Simulation summary

Calculations on AlZn₆PtBa₂ (space group R3̄m, rhombohedral) with DFT (r2SCAN) yield a states at the Fermi level per eV per atom of its element (Ba 5d) of 0.79, a states at the Fermi level per eV per atom of its element (Pt 5d) of 0.21, a states at the Fermi level per eV per atom of its element (Zn 3d) of 0.008 and a states at the Fermi level per eV per atom of its element (Al 3p) of 0.41.
Calculations on MnSr₄As₄ (space group P4₂/nmc, tetragonal) with r²SCAN+rVV10 yield a mean Bader charge (Sr) of 1.42 e, a mean Bader charge (Mn) of 0.67 e and a mean Bader charge (As) of -1.59 e.
Experimentally, C7H11NO5 (P-1) has a volume of 9.05 Å³/atom (295 K, diffraction). Calculations on C₇H₁₁NO₅ (space group P1̄, triclinic) with r²SCAN+rVV10 yield a volume of 8.5 Å³/atom.
Calculations on IrRhYLa (space group F4̄3m, cubic) with DFT (r2SCAN) yield a mean Bader charge (La) of 1.36 e, a mean Bader charge (Y) of 1.67 e, a mean Bader charge (Rh) of -1.25 e and a mean Bader charge (Ir) of -1.78 e.
Calculations on Au6Zn12Sn (space group R-3m) with DFT (r2SCAN) yield an interband ε2 (3 eV) of 7.5 and an interband ε2 (5 eV) of 3.3.
With hybrid DFT (HSE06), we obtain for RuMgLi₂O₄ (space group P2/m, monoclinic) a calculated band gap of 2.09 eV.
With DFT (r2SCAN), we obtain for InPd₃Zr₈ (space group P4/mmm, tetragonal) a mean Bader basin volume (Zr) of 18.3 Å³, a mean Bader basin volume (Pd) of 23.6 Å³ and a mean Bader basin volume (In) of 27.1 Å³.
With r²SCAN shifted to the HSE06 gap, we obtain for UPaLi₂O₆ (space group R3̄, rhombohedral) a refractive index at long wavelengths of 1.98, an electronic permittivity of 3.90, a refractive index at 589 nm of 2.01, a birefringence at long wavelengths of 0.031, a birefringence at 589 nm of 0.033 and a Abbe number of 39.
With DFT (r2SCAN), we obtain for CuNi₆W (space group P4/mmm, tetragonal) a field gradient Vzz (W) of 0.94 ×10²¹ V/m², a field gradient's asymmetry (W) of 0.00, a field gradient Vzz (Cu) of 0.88 ×10²¹ V/m², a field gradient's asymmetry (Cu) of 0.00, a quadrupole coupling size (Cu) of 4.68 MHz and a highest NQR line (Cu) of 2.34 MHz.
With r²SCAN+U, we obtain for Co₂CeBa₂O₆ (space group C2/m, monoclinic) a formation energy of -2.50 eV/atom.
With r²SCAN+U, we obtain for Cs2Np2O7 (space group Pbam) a volume of 19.3 Å³/atom.
Calculations on vanadium dioxyfluoride (VO₂F) (space group P1, triclinic) with DFT (r2SCAN) yield an electron effective mass of 2.70 m_e.